According to PBEsol, CsBrF (space group I4/mmm) (-0.75% biaxial strain in the (001) plane) has a calculated band gap of 2.55 eV.
According to PW91, MgZn2O3 (space group Imm2) has a calculated band gap of 1.45 eV. As measured, MgZn2O3 (alloy, P63mc) has a band gap of 3.99 eV (film, optical transmission).
According to PBEsol, silver tantalate (AgTaO3) (space group Pm-3m) (biaxially strained by +1.5% in the (001) plane) has a calculated band gap of 1.54 eV.
At the LDA level, InBPAs (space group R3m) (remark: doubtful: the gap is so narrow that the bands may be crossed or inverted) shows a calculated band gap of 0.02 eV.